Simulation summary

Formula & Space group & Case & observed & Method & Remark & Result \\
\hline
β-InSe & - & nanosheet, 1-layer & - & revPBE+D3 & - & E_vac − E_VBM 5.9 eV \\
KNaPt4Se3S3 & Cm & - & - & PBE & doubtful & harmonic average of the effective mass of holes over crystal directions 1.274 mₑ \\
Mg3Zn2O5(110) slab & I4/mmm & t_film = 8.5 Å & - & PBEsol & - & E_vac − E_VBM 4.8 eV \\
Mg2CdZn3O6 & R3 & - & - & vdW-DF2 & - & atomic volume 14 A^3/atom \\
ScInN2 & C2/m & - & - & vdW-DF2 & - & calculated Eg^dir 1.472 eV \\
TiSnS4 & P3m1 & vanadium incorporated on the tin sublattice, 1 in every 4 substituted & - & LDA & doubtful: it includes the strain energy of another functional's geometry & substitution energy E_sub -0.9 eV \\
AlTaO4 & P2/c & Mo substituting for Ta, 1 in 4 & - & PBEsol & - & M_tot per cell 1 Bohr magnetons \\
YSc2N3 & Pmmm & lead incorporated on the yttrium sublattice, 1 in every 4 substituted & - & PBEsol & - & cell length a 3.247 angstrom; unit-cell edge length b 4.599 angstrom; unit cell dimension c 9.796 angstrom; average distance from the dopant site to its 6 nearest neighbors 2.335 angstrom; atomic volume change ΔΩ/Ω0 -0.430 % \\
orthorhombic perovskite SrSnO3(001) slab & Pnma & t_film = 5.8 Å & - & PBE+D3 & - & electron affinity (EA) 3.4 eV \\
α-AlF3 & R-3c & - & density 3.07 g/cm³ (288 to 298 K), a = 4.931, c = 12.446 Å (diffraction) & PBE & - & theoretical density 2.960 g/cc; nearest-neighbor distance averaged over all atoms 1.827 angstrom; cell length a 5.082 angstrom; unit cell dimension c 12.64 angstrom; average bond length from Al to its 6 closest atoms 1.827 angstrom \\
ThGe2 & Cmcm & - & - & PET-MAD-S 1.6 (machine-learned potential) & - & atomic volume 24 A^3/atom \\
YSc2InN4 & I-4m2 & neutral nitrogen vacancy (next to 1 In, 3 Sc and 2 Y), cell size N_atoms = 32 & - & PBEsol & doubtful & M_tot per cell 0.109 Bohr magnetons; maximum local spin moment 0.006 Bohr magnetons \\
ScAl3N4 & Pm-3m & O substituting for N (next to 6 Al), 6.25% O & - & vdW-DF-C09 & doubtful & M_tot per cell 0.304 Bohr magnetons; maximum local spin moment 0.039 Bohr magnetons \\
high-temperature clinoenstatite (MgSiO3) & C2/c & (001) facet, t_film = 9.9 Å & - & revPBE & - & E_vac − E_VBM 6.0 eV \\
WTaN2 & P-6m2 & neutral tungsten vacancy, cell size N_atoms = 36 & - & PBE & - & electronic DOS in a window of about ±0.4 eV centered on the Fermi energy 0.192 states/eV per atom \\
Li4MnFe3As4O16 & Pm & - & - & CHGNet 0.3.0 (machine-learned potential) & not the ground state & incompressibility 62 GPa \\
Bi2Sb2SeTe5 & Cm & - & - & PBE+D3(BJ) & doubtful: the gap is so narrow that the bands may be crossed or inverted & calculated energy band gap 0.1 eV \\
Li2ZrMoO6(11-20) slab & R-3 & t_film = 5.1 Å & - & HSE06@PBE & - & electron affinity (EA) 2.8 eV \\
Al2O3 & R3m & - & Al2O3 (R-3c): band gap 8.8 eV & r2SCAN & - & calculated energy band gap 5.1 eV \\
In4GaSb3P2 & Imm2 & - & - & rSCAN & doubtful: the gap is so narrow that the bands may be crossed or inverted & calculated energy band gap 0.1 eV \\
Nb5CN4 & I4/m & (001) surface, 6.6 Å film & - & r2SCAN & - & work function φ 3.1 eV \\
Cs2PtCl3F3 & Fmm2 & - & - & PET-MAD-S 1.6 (machine-learned potential) & - & maximum zone-centre phonon frequency ω_max of the modelled cell 543.2 cm⁻¹ \\
diamond cubic Si(001) slab & - & 9.5-Å-thick slab passivated with hydrogen & - & PBEsol & - & distance between the slab's top and bottom atomic planes, not counting H 8.088 angstrom; shortest distance between non-H atoms 2.338 angstrom \\
BiSbS3 & P2_1/m & nanosheet, 1-layer & - & PBE+D3(BJ) & - & E_vac − E_VBM 5.9 eV \\
SnPt3S8 & P-3m1 & sheet, 1 layer & - & PBE+D3(BJ) & doubtful & electron effective mass m* 0.46 mₑ \\
chalcopyrite CdSnAs2(110) slab & - & t_film = 4.3 Å & - & PET-MAD-S 1.6+D3(BJ) (machine-learned potential) & - & surface energy γ 0.6 J m-2 \\
bcc Fe(110) slab & - & t_film = 9.8 Å & - & PBE & - & net spin moment 2.2 μB/atom \\
anatase-type ZrO2 & I41/amd & (100) surface, 10.1 Å film & bulk ZrO2 (phase not stated): band gap 5.6 eV (nominal reported gap) & HSE06@PBE & - & calculated energy band gap 5.7 eV \\
FeSi-type MnSi(001) slab & - & t_film = 9.1 Å & - & PBEsol & doubtful: it includes the strain energy of another functional's geometry & surface energy γ 2.4 J m-2 \\
Fe3CoNi8 & Pmmm & aluminum incorporated on the nickel sublattice (site 2 of 5), 12.5% Al doping & - & PBEsol & - & cell length a 3.521 angstrom; unit-cell edge length b 3.568 angstrom; unit cell dimension c 10.33 angstrom; average distance from the dopant site to its 12 nearest neighbors 2.500 angstrom; atomic volume change ΔΩ/Ω0 2.312 % \\
SiSn & R3m & - & - & PBEsol & - & cell length a 4.215 angstrom; unit cell dimension c 41.83 angstrom \\
Si4Ge3Sn & P3m1 & - & - & r2SCAN & - & cell length a 3.987 angstrom; unit cell dimension c 13.18 angstrom \\